Calculated properties

Task: estimate the PBEsol+D3 result for cubic potassium antimonide (#225).
Answer: calculated lowest direct band-gap energy E_dir 0.895 eV
Measurements on it find a band gap of 1.4 eV (cubic, p-type).

Q: What does PBEsol+D3 give for Ca2P2Zn (#139)?
A: The volume per atom is 24 Å³ per atom.

Task: estimate the PET-OMAD-S (machine-learned potential) result for ordered InSb0.75P0.25 (#215).
Answer: volume per atom 32 Å³ per atom

Task: estimate the PET-OMAD-S (machine-learned potential) result for Al2PAs (R3m) (remark: without LO-TO splitting).
Answer: top zone-centre optical mode 412 cm^-1

Task: estimate the PBEsol result for cubic zinc sulphide (-0.8% [111] uniaxial strain) (remark: without LO-TO splitting).
Answer: top zone-centre optical mode 285 cm^-1
In the lab, unstrained ZnS (F-43m) shows a highest zone-centre phonon of 277.5 cm⁻¹ (16 K, Raman scattering).

Task: estimate the PBEsol result for GeC (R-3m) (+2% uniaxial strain along [1-100]).
Answer: hole eff. mass (directional harmonic avg.) 0.297 m₀, strain energy per atom 5.009 meV atom⁻¹ and tension-positive uniaxial stress 6.989 GPa

Q: What does PBEsol give for BaMg2Sb2 (#164) ((0001) in-plane biaxial strain of +1.6%) (remark: without LO-TO splitting)?
A: The top zone-centre optical mode is 235 cm^-1.

Q: What does GW (G₀W₀@PBE) give for C (Fd-3m) (-0.8% biaxial strain in the (001) plane)?
A: The calculated electronic band gap is 5.4 eV.
Measurements on unstrained C (diamond, Fd-3m) find a band gap of 5.4 eV (300 K).

Task: estimate the GFN1-xTB (tight binding) result for CGe3Si4 (#215).
Answer: electronic DOS in a window of about ±0.4 eV centered on the Fermi energy 0.168 states/eV per atom and excess enthalpy over a mechanical mixture of F-43m SiC and F-43m SiGe 138.3 meV atom⁻¹

Q: What does PET-OMAD-S (machine-learned potential) give for Ca3N4SrZn2 (#38)?
A: The volume per atom is 16 Å³ per atom.

Q: What does PBEsol give for NaCl-type rubidium bromide?
A: The longitudinal sound velocity vl (polycrystalline) is 2.602 km s⁻¹, the transverse elastic wave velocity in the polycrystal is 1.424 km s⁻¹ and the elastic Debye temperature θD is 138.2 K.
Measurements on RbBr (Fm-3m) find a longitudinal speed of sound of 2.591 km/s (isotropic speed), a transverse speed of sound of 1.382 km/s (NaCl structure, polycrystal, derived from elastic constants and density, VRH average) and a Debye temperature of 136 K (NaCl structure, 298 K, from elastic constants, from room-temperature elastic constants).

Task: estimate the SevenNet-0 (machine-learned potential) result for V3HfCN3 (P4mm).
Answer: Hill shear modulus 34.94 GPa, polycrystalline Young's modulus (Hill) 100.1 GPa, C11 373.2 GPa, C12 279.7 GPa, C13 166.9 GPa and C33 304.5 GPa

Task: estimate the PBE result for AsGa3P2 (#119).
Answer: volume per atom 22 Å³ per atom

Task: estimate the PBEsol result for Pt2Mo-type VNi2 (Immm).
Answer: bulk elastic modulus 237 GPa

Task: estimate the PET-OMAD-S (machine-learned potential) result for half-Heusler PdSbSc (P = 3 GPa).
Answer: average lattice thermal conductivity at room temperature 14.75 W/m·K and isotopically pure lattice thermal conductivity κ_pure at room temperature, averaged over x, y and z 15.06 W/m·K

Q: What does SevenNet-l3i5 (machine-learned potential) give for Ag2NaSb (#225) (remark: without LO-TO splitting)?
A: The top zone-centre optical mode is 163 cm^-1.

Task: estimate the HSE06+D3(BJ) result for cristobalite-type BAsO4 (I-4) (at 10 GPa).
Answer: calculated electronic band gap 6.5 eV

Q: What does PBEsol give for marcasite-type iron diselenide ((100) in-plane biaxial strain of -2.4%)?
A: The calculated lowest direct band-gap energy E_dir is 0.866 eV.

Task: estimate the PET-OMAD-S (machine-learned potential) result for AgAl3 (#123).
Answer: bulk elastic modulus 90 GPa

Task: estimate the AM05 result for CaSb2Zn2 (#164) ((0001) in-plane biaxial strain of +2%) (remark: doubtful).
Answer: electronic DOS in a window of about ±0.2 eV centered on the Fermi energy 0.059 states/eV per atom

Q: What does PBE give for N2NaTa (#166) ((11-20) in-plane biaxial strain of -2.4%)?
A: The calculated electronic band gap is 1.1 eV.

Q: What does vdW-DF-cx give for Sc2Si (#194)?
A: The calculated electronic band gap is 0.0 eV.

Task: estimate the PBEsol result for PtCoO2 (R-3m) (+1.5% biaxial strain in the (0001) plane).
Answer: electronic DOS in a window of about ±0.2 eV centered on the Fermi energy 0.149 states/eV per atom, Drude ħω_p (rms average over x, y and z) 4.588 eV, bare in-plane plasma frequency ωp,ab 5.619 eV, basal-plane ρλ 14.76 10⁻¹⁶ Ω m², strain energy per atom 6.178 meV atom⁻¹ and average in-plane stress (tensile positive) 6.455 GPa

Task: estimate the PBEsol result for Sr2CaNSb (P4/mmm).
Answer: E_f -1.0 eV/atom

Task: estimate the PBEsol result for antifluorite Na2Se (Fm-3m) (+2% biaxial strain in the (110) plane).
Answer: longitudinal sound velocity vl (polycrystalline) 4.020 km s⁻¹, transverse elastic wave velocity in the polycrystal 2.377 km s⁻¹ and elastic Debye temperature θD 262.4 K

Task: estimate the PBEsol result for CHfN2Zr2 (#139) (remark: without LO-TO splitting).
Answer: top zone-centre optical mode 570 cm^-1

Task: estimate the PBEsol result for rocksalt tin monoselenide.
Answer: Hill shear modulus 30.77 GPa, polycrystalline Young's modulus (Hill) 78.08 GPa, C11 147.3 GPa, C12 10.71 GPa, C44 16.85 GPa and isotropic Poisson ratio (VRH) 0.269
When SnSe (α, Pnma) is measured, the shear modulus is 16 GPa, the Young's modulus is 39 GPa and the Poisson's ratio is 0.22.

Task: estimate the MEAM (force field) result for rock-salt NbC (Fm-3m) (+0.8% biaxial strain in the (001) plane).
Answer: strain energy per atom 2.676 meV atom⁻¹ and average in-plane stress (tensile positive) 4.446 GPa

Task: estimate the PBEsol result for C2HfTa (#129).
Answer: volume per atom 12 Å³ per atom

Q: What does PET-OMAD-S (machine-learned potential) give for CNNaSe (#160)?
A: The volume per atom is 22 Å³ per atom.

Task: estimate the rev-vdW-DF2 result for NaSn (P4/mmm).
Answer: volume per atom 27 Å³ per atom
Experiment gives NaSn (I41/acd) a volume of 29.73 Å³/atom (diffraction).

Task: estimate the Buckingham (force field) result for anatase TiO2 (I41/amd) (+4.5% biaxial strain in the (110) plane, other dimensions held).
Answer: strain energy per atom 47.11 meV atom⁻¹ and average in-plane stress (tensile positive) 13.46 GPa